vdW-DF-cx run on RuCu2Al6 (No. 139), P = 3 GPa finished: electronic DOS in a window of about ±0.2 eV centered on the Fermi energy = 0.426 states/eV per atom
vdW-DF2 run on 2H-copper indium oxide (remark: doubtful) finished: G_Hill = 33.40 GPa, E_VRH = 90.14 GPa, elastic modulus C11 = 144.4 GPa, elastic modulus C12 = 57.76 GPa, elastic modulus C13 = 69.73 GPa, elastic modulus C33 = 245.5 GPa
PBE+D3(BJ) run on Ta2Mo2O11 (No. 166), P = 4 GPa finished: minimum optical phonon frequency ω_min at the Γ point (imaginary modes negative) = -26.91 cm-1
MACE-MPA-0 (machine-learned potential) run on Mg2SiGeO6 (R3) finished: elastic modulus C44 = 101.5 GPa, Poisson's ratio νH in the Hill approximation = 0.257, longitudinal wave speed cL in a polycrystal = 8.593 km s⁻¹, vt (polycrystal) = 4.912 km s⁻¹, Debye temperature derived from elastic moduli = 768.5 K
rVV10 run on r-boron nitride (No. 160) finished: atomic volume = 9.1 Å^3/atom; vs observed: BN (F-43m): volume 5.91 Å³/atom (diffraction)
DFT-r2SCAN run on hexagonal chromium(II) telluride, -1% isotropic strain within the (0001) plane (remark: not the ground state) finished: magnetic moment = 0.00 μ_B/atom; vs observed: unstrained CrTe (NiAs-type hexagonal, P63/mmc): saturation moment per atom 1.15 μB (2 K, vibrating sample magnetometry)
DFT-r2SCAN run on Li2NiV3O10 (No. 6) finished: largest atomic spin magnetic moment = 1.860 Bohr magnetons
PBE+D3(BJ) run on ordered In0.125Ga0.875Se0.875S0.125 (No. 156), uniaxially strained by +1% along [11-20] finished: theoretical band gap = 0.70 eV